Calculated properties

InGaMgO4 (space group #160) was studied in revTPSS, where its volume equals 12 Å³ per atom.
Within TM, purple gold (AuAl2) (uniaxially strained by +2% along [110]) is found to have a volume of 18 Å³ per atom. Experimentally, unstrained AuAl2 (Fm-3m) has a volume of 18.00 Å³/atom (diffraction).